Simulation summary

With PBE, we obtain for a two-dimensional (2D) nanosheet of TiSTe (remark: without LO-TO splitting) a highest Γ-point phonon frequency of 345 cm⁻¹.

With PET-MAD-S 1.6+D3(BJ) (machine-learned potential), we obtain for HgGa2S4 in Ama2 a V/N of 22.5 Å3/atom. In experiments on HgGa2S4 (I-4), the volume is 22.21 Å³/atom (diffraction).

With PBE, we obtain for InSc5N6 in Cmmm, #65 (+0.75% biaxial strain parallel to (100)) an electron effective mass of 0.28 m0.

With HSE06@PBE, we obtain for SnSi3C4 in P-43m, #215 (-3.6% [111] uniaxial strain, lateral dimensions fixed) a calculated direct gap Eg,dir of 2.378 eV.

Calculations on delafossite CoPdO2 (6 GPa) with optB88-vdW yield a V/N of 10.3 Å3/atom.

With PBE, we obtain for Pt2Ge in P6_3/mmc, #194 (6 GPa) a DOS near EF (about ±0.2 eV) of 0.591 states/eV per atom.

Calculations on TiSnSr2O6 in Fm-3m, #225 with PBE (remark: doubtful: it includes the strain energy of another functional's geometry) yield a heat of formation of -2.64 eV/atom.

Calculations on K4ZnAs2 in R-3m with revPBE yield a Voigt–Reuss–Hill shear modulus of 7.91 GPa, a Hill Young's modulus EH of 20.63 GPa, an elastic stiffness c11 of 31.29 GPa, an elastic stiffness c12 of 11.43 GPa and an elastic stiffness c13 of 7.91 GPa.